Computed values

At the PET-OMAD-S (machine-learned potential) level, B2 ScAg (space group Pm-3m) (remark: without LO-TO splitting) shows a highest phonon wavenumber at q = 0 (without LO–TO splitting) of 171 1/cm.
At the SevenNet-0 (machine-learned potential) level, trigonal Zn2SSe (space group P3m1) (remark: without LO-TO splitting) shows a highest phonon wavenumber at q = 0 (without LO–TO splitting) of 261 1/cm.
At the PBE+rVV10L level, hcp Mg (space group P63/mmc) (+4.5% biaxial strain in the (10-10) plane) (remark: without LO-TO splitting) shows a highest phonon wavenumber at q = 0 (without LO–TO splitting) of 214 1/cm. Experimentally, unstrained Mg (hcp, P63/mmc) has a highest zone-centre phonon of 7.23 THz (290 K, Γ3+ mode, from force-constant fit to measured phonon data).
According to DFT-PBEsol, Ca2As (space group I4/mmm) (remark: without LO-TO splitting) has a highest phonon wavenumber at q = 0 (without LO–TO splitting) of 242 1/cm.
At the DFT-PBEsol level, NbMo3 (space group Cmmm) (remark: without LO-TO splitting) shows a highest phonon wavenumber at q = 0 (without LO–TO splitting) of 264 1/cm.
At the DFT-PBE level, tetragonal NbSiC2 (space group P-4m2) (remark: without LO-TO splitting) shows a highest phonon wavenumber at q = 0 (without LO–TO splitting) of 690 1/cm.
According to DFT-PBEsol, Li2O (space group Fm-3m) (remark: without LO-TO splitting) has a highest phonon wavenumber at q = 0 (without LO–TO splitting) of 537 1/cm. Experiment gives it a highest zone-centre phonon of 520 cm⁻¹ (antifluorite, powder, Raman spectroscopy).
At the PET-MAD-S 1.6 (machine-learned potential) level, nickeline (NiAs) (space group P63/mmc) (at 10 GPa) (remark: without LO-TO splitting) shows a highest phonon wavenumber at q = 0 (without LO–TO splitting) of 338 1/cm.
According to PET-OMAD-S (machine-learned potential), zinc-blende AlP (space group F-43m) (remark: without LO-TO splitting) has a highest phonon wavenumber at q = 0 (without LO–TO splitting) of 431 1/cm. Experimentally, AlP (F-43m) has a zone-centre TO phonon of 13.2 THz, or 440.3 cm⁻¹.
According to DFT-PBEsol, hexagonal Li2CuP (space group P63/mmc) (remark: without LO-TO splitting) has a highest phonon wavenumber at q = 0 (without LO–TO splitting) of 453 1/cm.
According to SevenNet-0 (machine-learned potential), hexagonal WC (space group P-6m2) (+2% biaxial strain in the (0001) plane) (remark: without LO-TO splitting) has a highest phonon wavenumber at q = 0 (without LO–TO splitting) of 443 1/cm.
According to DFT-PBEsol, Ga2PAs (space group P-4m2) (remark: without LO-TO splitting) has a highest phonon wavenumber at q = 0 (without LO–TO splitting) of 358 1/cm.
At the DFT-PBEsol level, α-LiIO3 (remark: without LO-TO splitting) shows a highest phonon wavenumber at q = 0 (without LO–TO splitting) of 777 1/cm. In the lab, it shows a highest zone-centre phonon of 848 cm⁻¹ (single crystal, E1 polar mode, Raman).
At the DFT-PBEsol level, InP (at 1.5 GPa) (remark: without LO-TO splitting) shows a highest phonon wavenumber at q = 0 (without LO–TO splitting) of 304 1/cm. When InP (zincblende, F-43m) at ambient pressure is measured, the highest zone-centre phonon is 308.2 cm⁻¹ (4.2 K, quoted from earlier work).
According to DFT-PBEsol, NaCl-type CaS (remark: without LO-TO splitting) has a highest phonon wavenumber at q = 0 (without LO–TO splitting) of 231 1/cm. When it is measured, the highest zone-centre phonon is 232 cm⁻¹ (infrared spectroscopy).
At the MEAM (force field) level, trigonal NiAl2 (space group P-3m1) (remark: without LO-TO splitting) shows a highest phonon wavenumber at q = 0 (without LO–TO splitting) of 314 1/cm.